Compound & Symmetry & Case & Functional & Remark & Calculated smallest direct gap [eV] & lab value \\
\hline
Au3TaS2Te2 & Cmm2 & -1.6% biaxial strain in the (010) plane & HSE06@PBE & - & 1.907 & - \\
ordered Sn0.25Ge0.75S & Pm & - & r²SCAN & doubtful: the gap is so narrow that the bands may be crossed or inverted & 0.161 & Sn0.25Ge0.75S (Pnma): smallest direct gap 1.43 eV (nanostructure, diffuse reflectance) \\
TaSbO5 & Pm & - & GW (G0W0@PBEsol) & - & 3.352 & - \\
ordered Ge1.5Si1.5N4 & R3 & (10-10) plane strained biaxially by -2.4%, remaining dimensions unchanged & PBE0@PBE & - & 5.900 & - \\
lanthanum copper oxysulfide & P4/nmm & uniaxial strain ε = -1.5% along [110] & HSEsol & - & 2.800 & unstrained LaCuOS (ZrCuSiAs type, P4/nmm): band gap 3.1 eV \\
3R-LaCuO2 & - & - & LDA & - & 2.415 & - \\
ordered RbCl0.5Br0.5 & P4/mmm & biaxially strained by +3% in the (001) plane & GW (G0W0@PBE) & - & 6.462 & - \\
ordered AlIn0.5Ga0.5O3 & P-3m1 & uniaxial strain ε = +2.25% along [0001] & PBE0@PBE & - & 5.356 & - \\
ZrMg2GeO6 & R3 & - & r2SCAN0 & - & 7.200 & - \\
TlGaSSe & - & sheet & HSEsol & - & 1.236 & - \\
8H-silicon carbide & - & biaxially strained by -1% in the (0001) plane & GGA-PBEsol & - & 2.727 & unstrained SiC (cubic, F-43m): smallest direct gap 6.0 eV (300 K) \\
gamma-gallium(II) selenide & - & biaxially strained by -2% in the (0001) plane & r2SCAN+D3(BJ) & - & 1.960 & unstrained GaSe (R3m): band gap 2.1 eV (Photoluminescence) \\